Simulation summary

## MnSb₂F₁₂ (#2)
r2SCAN+U+rVV10 results
cell volume per atom: 13.3 Å³ per atom
experimental value: volume = 14.37 Å³/atom (diffraction)

## CsAgTe₂ (#139)
r2SCAN+rVV10 results
cell volume per atom: 35.2 Å³ per atom

## LiIrGe (#62)
r2SCAN meta-GGA results
cell volume per atom: 15.8 Å³ per atom

## GePH (#198)
r2SCAN meta-GGA results
cell volume per atom: 16.9 Å³ per atom

## Li2FeO4 (Pmn21)
r2SCAN+U results
cell volume per atom: 12.4 Å³ per atom

## Ag2CdFe2S5 (Cmc21)
r2SCAN meta-GGA results
cell volume per atom: 21.7 Å³ per atom

## Y5Cd4 (I4/mmm)
r2SCAN meta-GGA results
cell volume per atom: 27.0 Å³ per atom

## MgGa₂Te₄ (#121)
rev-vdW-DF2 results
cell volume per atom: 32.1 Å³ per atom

## α-dimagnesium tricarbide
HSE06 hybrid DFT results
cell volume per atom: 12.5 Å³ per atom

## LaSbF₈ (#66)
DFT (PBEsol) results
cell volume per atom: 20.4 Å³ per atom

## Ba₂SrTaO₆ (#1)
DFT (PBEsol) results
cell volume per atom: 16.1 Å³ per atom

## NaBiTe₂ (#166)
r2SCAN+rVV10 results
cell volume per atom: 32.3 Å³ per atom